DFT results

Crystal, Space group, Functional, Result, experiment
orthorhombic Li3GaGeO5, Pna21, HSE06 hybrid DFT, theoretical smallest direct gap 5.29 eV, -
monoclinic CuAlSeS, Cc, r2SCAN meta-GGA, theoretical smallest direct gap 1.88 eV, -
orthorhombic CsCuO2, Cmcm, HSE06 hybrid DFT, theoretical smallest direct gap 3.29 eV; theoretical energy gap including spin-orbit interaction 3.02 eV, -
tetragonal CuHg2AlTe4, I-42m, HSE06 hybrid DFT, theoretical smallest direct gap 0.92 eV; theoretical energy gap including spin-orbit interaction 0.65 eV, -
orthorhombic Zr3WN6, Cmc21, HSE06 hybrid DFT, theoretical smallest direct gap 2.94 eV; theoretical energy gap including spin-orbit interaction 2.59 eV, -
orthorhombic SrB4O7, Pmn21, HSE06 hybrid DFT, theoretical smallest direct gap 9.56 eV; theoretical energy gap including spin-orbit interaction 9.18 eV; density ρ 4.02 g cm⁻³; decomposition energy (negative if stable) -6 meV atom⁻¹, "optical gap = 10.33 eV (orthorhombic Pmn21, optical absorption edge), density = 4 g/cm³"
orthorhombic RaSiO3, P212121, HSE06 hybrid DFT, theoretical smallest direct gap 5.88 eV, -
orthorhombic KTl2CuO2, Pnnm, r²SCAN+rVV10, theoretical smallest direct gap 0.44 eV, -
triclinic Mg2Fe2Ti2VO4(PO4)5, P1, r²SCAN+U, theoretical smallest direct gap 2.89 eV, -
orthorhombic CsCuS4, P212121, HSE06 hybrid DFT, theoretical smallest direct gap 2.88 eV, -
trigonal Rb2Cd3SnP4, P-3m1, HSE06+D3, theoretical smallest direct gap 0.98 eV; theoretical energy gap including spin-orbit interaction 0.95 eV; density ρ 4.87 g cm⁻³; decomposition energy (negative if stable) -16 meV atom⁻¹, -
orthorhombic CsSbTeO6, Imma, HSE06 hybrid DFT, theoretical smallest direct gap 3.12 eV, -